(100) polar orthorhombic ZrO2 surface, 7.9 Å film; LDA; conduction band minimum below the vacuum level 4.15 eV [experiment: ZrO2 (phase not stated): electron affinity = 2.07 eV]
3R-GaSe, two-dimensional crystal, 1 layer; r2SCAN; calculated VBM–CBM gap 2.49 eV [experiment: GaSe (R3m): band gap = 3.0 eV (film, doped, 2 layers, 77 K, Scanning tunnelling spectroscopy)]
Hf1 S6 Sr2 Zr1 (I4/m); MACE-MPA-0 (machine-learned potential); maximum zone-centre vibrational frequency of the computational cell 419.2 cm-1
Ba1 N8 Si6 (Imm2), C_{N} defect (site 1 of 3), 6.25% C; r2SCAN; calculated maximum bandgap in the neighbourhood of the Fermi energy 2.460 eV; calculated HOMO-LUMO gap 1.053 eV
B11 Mo18 P1 (Amm2); LDA; density of electronic states g(E) within roughly 0.4 eV on either side of the Fermi level 0.567 states/eV per atom
Al1 Cd1 Ga1 Te4 (I-4); PBEsol (remark: doubtful); average electron effective mass 0.50 m0
(010) Ge1 Ni1 Pt1 Si1 surface (Pmc21), 6.0 Å film; revPBE; vacuum work function 4.43 eV
Mg3Zn2S5 (I4/mmm), neutral Mg vacancy (site 2 of 2), 50-atom cell, from the pure elements; r2SCAN; formation energy 5.43 eV
(010) Bi1 Ga1 In2 Sb2 surface (Imm2), 6.9 Å film; PBEsol; mean nearest-neighbour distance 2.766 Å; distance between the top and bottom atomic planes of the slab 5.223 Å; minimum distance between any two atoms 2.697 Å
(100) Au1 Ce1 Sb2 surface (P4/nmm), 8.8 Å film; PBEsol; maximum local spin moment 0.735 μ_B
Al3 Cu1 Ni1 (P3m1); LDA (remark: doubtful: it includes the strain energy of another functional's geometry); formation energy from the elements -0.45 eV per atom
F8 Mg1 Mn3 (Immm), neutral O_{i} defect, 24-atom cell; HSEsol; calculated HOMO-LUMO gap 1.918 eV; net μ_spin per cell 10 μ_B; maximum local spin moment 4.653 μ_B
Cu3 Zn1 (R-3m); PBE; density of electronic states g(E) within roughly 0.2 eV on either side of the Fermi level 0.276 states/eV per atom; average electron speed at the Fermi level 10.42 10⁵ m/s
Cu1 Pt1 (P4/mmm); revPBE (remark: doubtful); density of electronic states g(E) within roughly 0.4 eV on either side of the Fermi level 0.830 states/eV per atom
(11-20) Ag1 Br1 Ga1 N1 surface (R3m), 10.0 Å film; HSE06; conduction band minimum below the vacuum level 5.37 eV
Ga1 N6 Sc4 Y1 (P2/m), Si_{N} defect (site 2 of 4), 1 in 12; LDA (remark: doubtful: it includes the strain energy of another functional's geometry); energy of substitution 5.78 eV